compound, symmetry, system, functional, remark, result, experiment
rutile tin(IV) oxide, "P42/mnm, no. 136", -, PET-OMat-S (machine-learned potential), -, cell volume per atom 12.6 Å^3/atom, volume = 11.92 Å³/atom (diffraction)
RbLaTi2S6, P4/mmm, -, SCAN, doubtful: it includes the strain energy of another functional's geometry, formation enthalpy -1.68 eV per atom, -
InGa3AlAs5, C2, C2 order with 50% unlike pairs, MACE-MPA-0 (machine-learned potential), -, formation enthalpy -0.34 eV per atom, -
NaSr2AsI2, "P-6m2, no. 187", -, DFT-PBEsol, -, lowest zone-center optical phonon frequency (negative if imaginary) 37.73 cm^-1, -
ordered In0.4Ga0.4Al0.2Sb, "Imm2, no. 44", -, PBE+D3(BJ), -, cell volume per atom 31.7 Å^3/atom, -
AgCuCr2O4, C2/m, +4.5% shear strain between [100] and [010], PBE+rVV10L+U, -, maximum site-projected spin moment 2.918 μ_B, -
SrAl2ZrO6, "P4/mmm, no. 123", -, DFT-PBEsol, -, length of lattice vector a 3.679 Å; cell length c 7.378 Å; density ρ 5.467 g/cm^3; average nearest-neighbor distance ⟨d_NN⟩ 1.978 Å; minimum first-shell distance around Al 1.821 Å; longest Al–neighbour distance in the first coordination sphere 1.868 Å, -
ordered Cd0.5Mg0.5Te, "P3m1, no. 156", "+1.6% biaxial strain parallel to (0001), zero out-of-plane strain", DFT-PBEsol, -, orientationally averaged effective hole mass (harmonic average) 0.459 mₑ; strain energy E_s 4.340 meV/atom; mean biaxial stress (tension positive) 1.335 GPa, -
tetragonal silicon(IV) sulfide, -, "biaxial ε_∥ = +0.8%, (001) plane", revPBE+D3(BJ), doubtful: it relaxed to a cell whose proportions differ from the given one's by over 8%; without LO-TO splitting, highest-frequency Γ mode without LO–TO splitting 554 cm^-1, "unstrained SiS2 (bulk chain structure of edge-sharing tetrahedra, Ibam): highest zone-centre phonon = 630 cm⁻¹ (Raman)"
Mg2CuZnO4, P4mm, -, SevenNet-l3i5 (machine-learned potential), -, bulk elastic modulus 161 GPa, -
In5Al2N7, C2, -, rev-vdW-DF2, -, computed lowest direct bandgap 0.588 eV, -
Sc2S2Se, "P-3m1, no. 164", -, PBE+D3(BJ), -, bulk elastic modulus 28 GPa, -